Calculated properties

NaBC7 in Pm by DFT (r2SCAN) → K_0 110 GPa
titanium dioxide-II by r2SCAN+rVV10 → K_0 233 GPa [measured: bulk modulus 206 GPa (quasi-hydrostatic compression in a laser-heated diamond anvil cell)]